InGa₂Al₃As₆ (space group P3m1, no. 156), under uniaxial strain of -1.6% in the [112̄0] direction
functional: GFN1-xTB (tight binding)
energy relative to the unstrained cell: -1.847 meV/atom
uniaxial stress, positive in tension: -0.766 GPa

NbPt₂Al₃ (space group P4/mmm, no. 123)
functional: DFT-PBEsol
volume: 15.0 Å³/atom

Hg₂Zn₃STe₄ (space group R3m, no. 160)
functional: PET-MAD-S 1.6 (machine-learned potential)
bulk modulus: 46 GPa

TaTiCo₂ (space group Pmmm, no. 47), Pmmm-ordered
functional: DFT-r2SCAN
reflectance at 589 nm: 48.11 %
refractive index at 589 nm: 4.164
extinction coefficient at 589 nm: 2.330
refractive index at 193 nm: 1.248
extinction coefficient at 193 nm: 2.556

Mn₇Ge (space group Fm3̄m, no. 225)
functional: TM
density of states within about 0.2 eV of the Fermi level: 1.103 states/eV per atom
spin polarisation near the Fermi level: -43.62 %
largest spin moment on one atom: 3.530 μB

HfGeO₄ (space group I4₁/a, no. 88), under biaxial strain of +1.2% in the (110) plane
functional: DFT-PBEsol
volume: 10.3 Å³/atom
lab value: unstrained HfGeO4 (I41/a): volume = 10.34 Å³/atom (diffraction)

AlLuO₃ (space group R3̄c, no. 167)
functional: DFT-PBEsol
volume: 12.6 Å³/atom

ZrPdSi (space group Pnma, no. 62), under biaxial strain of +3% in the (001) plane
functional: DFT-PBEsol
volume: 16.7 Å³/atom

Ti₂W₂Cu₃ (space group P3m1, no. 156), in the Ta₂Ti₂Cu₃ lattice
functional: r²SCAN+SOC
density of states within about 0.2 eV of the Fermi level: 0.839 states/eV per atom

TiPdAl (space group P6₃/mmc, no. 194)
functional: DFT-PBEsol
energy of formation: -0.70 eV/atom

MgHfTe₂ (space group P6₃/mmc, no. 194)
functional: DFT-r2SCAN
density of states within about 0.2 eV of the Fermi level: 0.025 states/eV per atom
shear modulus (Hill average): 37.63 GPa
Young's modulus (Hill average): 95.96 GPa
elastic constant C11: 108.0 GPa
elastic constant C12: 40.80 GPa
elastic constant C13: 56.05 GPa

PtAgO₂ (space group P2/m, no. 10)
functional: DFT-HSE06
calculated band gap: 1.66 eV

C₄H₈N₃O₄P (space group P1, no. 1), under 3 GPa
functional: r²SCAN+D3(BJ)
remark: doubtful
mean electron mass: 2.13 m_e

Mg4Hf4Cu3AgAu4 (space group P-43m), on the lattice of Mg4Hf4Cu3AgZn4
functional: rMS-RPBEl
remark: doubtful
density of states within about 0.4 eV of the Fermi level: 0.430 states/eV per atom

Mo₂ZnO₄ (space group Fd3̄m, no. 227), +1.5% [110] uniaxial strain, lateral dimensions fixed
functional: WC
density of states within about 0.4 eV of the Fermi level: 0.523 states/eV per atom

Pt₃Zn₂Sn (space group P3̄m1, no. 164)
functional: PET-OMat-S (machine-learned potential)
lowest optical phonon at the zone centre (negative if imaginary): 54.83 cm⁻¹